Simulation summary

## Ga$_4$Cu$_2$AsPSe$_4$ (C222)
DFT-PBEsol results
volume: 21.4 Å3/atom

## Cr6CoNi (P-6m2)
RPA@PBEsol results
remark: doubtful: it includes the strain energy of another functional's geometry
E$_f$: 0.27 eV atom⁻¹

## Fe$_2$CaSi$_2$ (I4/mmm), -2% uniaxial deformation along [001]
DFT (r2SCAN) results
average DOS within approximately ±0.2 eV of the Fermi level: 0.447 states/eV per atom
spin polarisation of the electronic states near the Fermi level: 35.24 %
largest atomic spin magnetic moment: 2.262 Bohr magnetons

## URuAl5 (P4/mmm)
DFT-PBEsol results
remark: not the ground state; without LO-TO splitting
highest-frequency Γ mode without LO–TO splitting: 361 cm^-1

## Al$_2$Ca$_3$O$_6$ (I4/mmm)
LAK results
orientationally averaged effective hole mass (harmonic average): 1.054 m_0

## VPt3 (Pm-3m)
DFT (r2SCAN) results
average DOS within approximately ±0.2 eV of the Fermi level: 0.934 states/eV per atom
average Fermi velocity: 2.953 10⁵ m/s
spin polarisation of the electronic states near the Fermi level: 61.44 %
VRH shear modulus G: 117.0 GPa
VRH-averaged elastic modulus E: 303.8 GPa
stiffness matrix element C11: 367.5 GPa

## AuCoBa$_2$N (P4/mmm)
PET-OMat-S (machine-learned potential) results
B$_0$: 62 GPa

## Cr$_2$MoC (Cmcm), -0.75% uniaxial deformation along [100]
TM results
average DOS within approximately ±0.2 eV of the Fermi level: 0.733 states/eV per atom

## Cu$_7$ScO$_{12}$ (Im-3)
MACE-MPA-0 (machine-learned potential) results
VRH shear modulus G: 52.87 GPa
VRH-averaged elastic modulus E: 144.5 GPa
stiffness matrix element C11: 234.8 GPa
stiffness matrix element C12: 152.2 GPa
stiffness matrix element C44: 62.37 GPa
ν$_{VRH}$: 0.366

## Zr3Co3Zn2Hg (Amm2), -4.5% biaxial strain in the (001) plane
DFT-PBEsol results
calculated electronic band gap: 0.00 eV

## PdSn3 (Pmmn), -0.5% biaxial strain in the (001) plane
DFT-PBEsol results
volume: 22.7 Å3/atom
experimental value: unstrained PdSn3 (Cmce): volume 22.45 Å³/atom (diffraction)

## CrRbSe$_2$ (C2/c)
hybrid DFT (HSE06) results
remark: doubtful: it relaxed to a cell whose proportions differ from the given one's by over 8%
E$_f$: -0.92 eV atom⁻¹

## Sn$_4$Pd$_2$Ni (Cm), -4.5% isotropic strain within the (010) plane
HISS results
average DOS within approximately ±0.2 eV of the Fermi level: 0.317 states/eV per atom

## CaPdBN (P4/nmm), +2% biaxial strain in the (110) plane
rMS-RPBEl results
remark: doubtful
E$_{strain}$: 8.986 meV/atom

## Sc$_4$Sb$_2$PS (P4/mmm), in the Sc$_4$Sb$_2$PSe lattice
r2SCAN+SOC results
average DOS within approximately ±0.2 eV of the Fermi level: 0.280 states/eV per atom

## In$_3$Sc$_2$Ce (P4/mmm)
DFT-PBEsol results
volume: 22.7 Å3/atom